{"formula": "W3Mo4", "sg": "R3m", "xc": "PET-OMAD-S (machine-learned potential)", "volume [Å³/atom]": 15}
{"formula": "rock-salt SnP", "sg": "Fm-3m", "xc": "PET-MAD-S 1.6 (machine-learned potential)", "elastic Debye temperature [K]": 315.3}
{"formula": "orthorhombic Co₂Si", "case": "ferromagnetic (010) sheets with alternating magnetization", "xc": "DFT-LDA", "remark": "doubtful: it includes the strain energy of another functional's geometry", "energy relative to the ferromagnetic start [meV per Co atom]": 2.72}
{"formula": "ZrHf₃C₄", "sg": "R3̄m", "xc": "GGA-PBE", "energy of formation [eV/atom]": -1.0}
{"formula": "MnPd2Sb", "sg": "P4/mmm", "case": "P4/mmm order with 67% unlike pairs", "xc": "GGA-PBE", "density of states within about 0.4 eV of the Fermi level [states/eV per atom]": 0.657, "spin polarisation near the Fermi level [%]": -8.14, "largest spin moment on one atom [μB]": 3.980, "energy relative to the Fm-3m order [meV/atom]": 50.59, "measured": "MnPd2Sb (Fm-3m): ordered moment = 4.4 μB (for Mn, magnetic and neutron diffraction study)"}
{"formula": "LaAlO₃", "sg": "Cm", "xc": "GGA-PBE", "density [g/cm³]": 4.853, "mean distance to the nearest neighbour [Å]": 1.902, "lattice constant a [Å]": 12.06, "lattice constant b [Å]": 4.013, "lattice constant c [Å]": 6.833, "β of the conventional cell [°]": 117.7, "measured": "LaAlO3 (rhombohedral perovskite, R-3c): density = 6.51 g/cm³"}
{"formula": "Zn₃Se₂Te", "sg": "P3̄m1", "xc": "GGA-PBEsol", "density of states within about 0.2 eV of the Fermi level [states/eV per atom]": 0.255, "shear modulus (Hill average) [GPa]": 34.36, "Young's modulus (Hill average) [GPa]": 89.53, "elastic constant C11 [GPa]": 118.2, "elastic constant C12 [GPa]": 56.17, "elastic constant C13 [GPa]": 51.61}
{"formula": "Fe2Co2Pd3Ni", "sg": "P2/m", "case": "+1.6% biaxial strain in the (001) plane, other dimensions held", "xc": "PET-OMat-S (machine-learned potential)", "energy relative to the unstrained cell [meV/atom]": 8.044, "mean in-plane stress, positive in tension [GPa]": 6.019}
{"formula": "H₂MnO₂", "case": "ultrathin sheet, strained +1% along both in-plane axes", "xc": "PBE+D2", "largest spin moment on one atom [μB]": 4.178}
{"formula": "Y₃In₃AlGaN₈", "sg": "Cm", "case": "+1.2% uniaxial strain parallel to [001]", "xc": "DFT-LDA", "lattice constant a [Å]": 21.04, "lattice constant b [Å]": 3.239, "lattice constant c [Å]": 5.720, "density [g/cm³]": 7.021, "mean distance to the nearest neighbour [Å]": 2.222, "shortest distance from Al to its first shell of neighbours [Å]": 2.044}
{"formula": "SnZr₂WTe₈", "sg": "P3m1", "xc": "rev-vdW-DF2", "density [g/cm³]": 7.164, "mean distance to the nearest neighbour [Å]": 2.880, "lattice constant a [Å]": 3.899, "lattice constant c [Å]": 26.51, "mean distance from the Te site to its 3 nearest neighbours [Å]": 2.882}
{"formula": "InPb", "sg": "Pm-3m", "case": "on the lattice of LiPb", "xc": "GGA-PBE", "mean distance to the nearest neighbour [Å]": 3.087, "mean distance from the In site to its 8 nearest neighbours [Å]": 3.087}